Q: What does r²SCAN give for a manganese-for-zinc substitution (Mn_Zn) (site 1 of 2) in ZnAs2 [P21/c] (1 in 8)?
A: The total spin moment ms of the cell is 5 μ_B and the maximum local spin moment is 4.217 μ_B.

Q: What does EAM (force field) give for CoAu5 [P4/mmm]?
A: The lowest Γ-point phonon frequency excluding acoustic modes (imaginary reported as negative) is 43.50 cm^-1.

Q: What does WC give for a strontium-for-calcium substitution (Sr_Ca) in CaTiF6 [C2/m] (1 in 4) (remark: doubtful: it relaxed to a cell whose proportions differ from the given one's by over 8%)?
A: The substitution energy is -0.62 eV.

Q: What does GGA-PBEsol give for a VPd(1 0 0) slab [P4/nmm] (18.3 Å film)?
A: The vacuum work function is 4.31 eV.

Task: estimate the GGA-PBEsol result for a CaC2-type BaO2(1 0 0) slab (15.1 Å film).
Answer: calculated E_gap 1.85 eV

Task: estimate the r²SCAN result for a neutral rhodium vacancy (V_Rh) in CsCl-type MnRh (32-atom cell, Mn-rich) (remark: doubtful: it includes the strain energy of another functional's geometry).
Answer: defect formation enthalpy ΔHf 1.25 eV

Q: What does sX-LDA give for a CdZn4Te5(0 1 0) slab [Cm] (6.5 Å film)?
A: The CBM depth below vacuum is 3.84 eV.

Q: What does DFT-LDA give for an Al2SiSe(1 1 0) slab [I-42d] (4.0 Å film)?
A: The calculated E_gap is 1.25 eV.

Task: estimate the GGA-PBEsol result for a Sr3Bi2(11-20) slab [P-3m1] (14.1 Å film).
Answer: CBM depth below vacuum 3.15 eV

Q: What does AM05 give for UCu5 [F-43m]?
A: The N(E) within ~0.4 eV of EF is 2.483 states/eV per atom.

Q: What does BEEF-vdW give for Ti3TaNb [C2/m] (remark: doubtful: it includes the strain energy of another functional's geometry)?
A: The enthalpy of formation is 0.06 eV per atom.

In experiments on SrZnO2 (Pnma), the band gap is 3.95 eV (nanostructure, optical absorption edge).
Q: What does HISS give for a SrZnO2(10-10) slab [P3121] (6.5 Å film)?
A: The calculated E_gap is 4.03 eV.

Task: estimate the rMS-RPBEl result for a VCr2Mn(1 1 0) slab [F-43m] (4.0 Å film) (remark: doubtful).
Answer: calculated E_gap 0.00 eV

Q: What does GGA-PBEsol give for a thin film exposing the (001) face of CmAs (about 12 Å thick, with Y for the outermost Cm)?
A: The average nearest-neighbor distance is 2.866 angstrom, the geometric thickness (center to center of the outermost atoms) is 8.825 angstrom and the nearest-neighbor distance between a substituted site and the rest of the film is 2.820 angstrom.

Task: estimate the HSE result for a thin film exposing the (0001) face of Ag4Cu (about 11 Å thick ({111} on the underlying cubic axes)).
Answer: calculated E_gap 0.00 eV

Q: What does DFT-LDA give for the (110) surface of Ru2NiCu [P4/mmm] (9.0 Å film) (remark: doubtful: it includes the strain energy of another functional's geometry)?
A: The γ_surf is 2.90 J/m².